[DFT (r2SCAN)] CaMgO₂(010) surface (Pmmn): ionization potential = 4.58 eV
[DFT (r2SCAN)] GdRhTe (Pnma) (remark: the magnetic order is undecided): largest atomic moment = 7.04 μB, magnetisation = 1.25 T, size of the spin polarisation at Fermi level = 70 %, lead of parallel spins over the best other order = 1 meV per magnetic atom
[r2SCAN+rVV10] As₃Ga₂In (Cc): net moment = 0.00 μB per atom
[DFT (r2SCAN)] AsCdGePSn(001) surface (P1): surface energy = 0.57 J/m²
[DFT (r2SCAN)] O₂Sn₃Sr₉ (P3̄m1): energy of formation = -1.32 eV per atom
[r2SCAN+rVV10] Ga2Te2S (Cc): computed band gap = 1.86 eV
[DFT (r2SCAN)] AcAs (Fm3̄m): volume = 33.4 Å³ per atom
[PBE0] CaHf₄O₁₂Sr₃ (Pm) (remark: without LO-TO splitting): top optical phonon = 812 cm⁻¹
[Boltzmann equation in the hybrid HSE06] kesterite-type Ag₂GeS₄Zn: share of the lattice thermal conductivity that is tunnelling between modes at 300 K by the Boltzmann equation in HSE06 = 10.00 %, ratio of the best direction's lattice thermal conductivity to the worst's at 300 K by the Boltzmann equation in HSE06 = 1.16, lattice thermal conductivity in its worst direction at 300 K by the Boltzmann equation in HSE06 = 0.99 W/(m K), mean width of the phonons, as a share of their frequency, at 300 K by the Boltzmann equation in HSE06 = 4.00 %, mean lattice thermal conductivity in HSE06 at 300 K = 1.1 W/(m K)
[HSE06+D3] HgO2 (Pbca), temperature: 300: lattice thermal conductivity in its best direction at 300 K by the Boltzmann equation in HSE06 = 20.66 W/(m K), mean lattice thermal conductivity with one isotope of each element at 300 K by the Boltzmann equation in HSE06 = 8.41 W/(m K), share of the heat-carrying phonons' scattering that is by four-phonon collisions at 300 K by the Boltzmann equation in HSE06 = 22.1 %, free path beyond which half of the heat is carried at 300 K by the Boltzmann equation in HSE06 = 22.6 nm, lattice thermal conductivity along a at 300 K by the Boltzmann equation in HSE06 = 20.66 W/(m K), lattice thermal conductivity along b at 300 K by the Boltzmann equation in HSE06 = 2.10 W/(m K)
[DFT (r2SCAN)] orthorhombic CaTiO3 (Pnma): computed band gap = 2.86 eV [expt.: band gap 3.2 eV (powder, 295 K, UV-vis absorption)]
[r2SCANh] CuMnNiO₄ (Imma): computed band gap = 0.88 eV
[DFT (r2SCAN)] pyrochlore La₂O₇Sn₂: volume = 14.0 Å³ per atom
[r2SCAN+U] GaMoO3 (C2/c), (22-1) surface: surface energy = 1.27 J/m²
[r2SCAN, intrinsic part, bands filled at 300 K] BIr₆Sc₂ (Fm3̄m): spin Hall conductivity in r2SCAN with the spin along its own flow = 0 ħ/e S/cm, spin Hall conductivity in r2SCAN = -54 ħ/e S/cm
[DFT (r2SCAN)] chalcopyrite Sb₂SnZn: bulk modulus = 48 GPa [expt.: bulk modulus 52.6 GPa (polycrystal, from pulse-echo speeds of sound extrapolated to zero porosity)]